First-principles data

With MACE-MPA-0 (machine-learned potential), we obtain for VMo3Ru4 (space group P-6m2) (remark: without LO-TO splitting) a highest-frequency Γ mode without LO–TO splitting of 176 cm^-1.

Calculations on CaMg2Ga2N4 (space group Cm) (on the lattice of CaMg2Al2N4) with PBEsol (remark: without LO-TO splitting) yield a highest-frequency Γ mode without LO–TO splitting of 773 cm^-1.

With LDA, we obtain for epsilon-InSe (space group P-6m2) (uniaxial [11-20] strain of +0.5%) (remark: without LO-TO splitting) a highest-frequency Γ mode without LO–TO splitting of 230 cm^-1. When unstrained InSe (P-6m2) is measured, the highest zone-centre phonon is 226 cm⁻¹ (Raman scattering).

With HSE06, we obtain for Mg2Sc2MoWO8 (space group C2/m) (under an applied pressure of 15 GPa) (remark: not the ground state; without LO-TO splitting) a highest-frequency Γ mode without LO–TO splitting of 735 cm^-1.

Calculations on SrHg2Al2 (space group I4/mmm) with MACE-MPA-0 (machine-learned potential) (remark: without LO-TO splitting) yield a highest-frequency Γ mode without LO–TO splitting of 224 cm^-1.

Calculations on ZrPd3Au2 (space group Cmmm) ((001) in-plane biaxial strain of +2%, no out-of-plane cell relaxation) with HSE06 (remark: without LO-TO splitting) yield a highest-frequency Γ mode without LO–TO splitting of 179 cm^-1.

Calculations on YTlSnI6 (space group P312) (in the unit cell of YTlGeI6) with r2SCAN (remark: without LO-TO splitting) yield a highest-frequency Γ mode without LO–TO splitting of 168 cm^-1.

Calculations on fergusonite LuNbO4 (space group C2/c) (uniaxial [100] strain of +0.8%) with r2SCAN (remark: without LO-TO splitting) yield a highest-frequency Γ mode without LO–TO splitting of 808 cm^-1.

Calculations on W2RuNi (space group Pmm2) with HSE06 (remark: without LO-TO splitting) yield a highest-frequency Γ mode without LO–TO splitting of 240 cm^-1.

With PET-OMat-S (machine-learned potential), we obtain for LaRuCoB2 (space group I-4m2) (remark: without LO-TO splitting) a highest-frequency Γ mode without LO–TO splitting of 629 cm^-1.

With MACE-MPA-0 (machine-learned potential), we obtain for YNi3Cu2 (space group P6/mmm) (remark: without LO-TO splitting) a highest-frequency Γ mode without LO–TO splitting of 277 cm^-1.

With PBEsol, we obtain for MgAg2SnSe4 (space group I-42m) (remark: without LO-TO splitting) a highest-frequency Γ mode without LO–TO splitting of 274 cm^-1.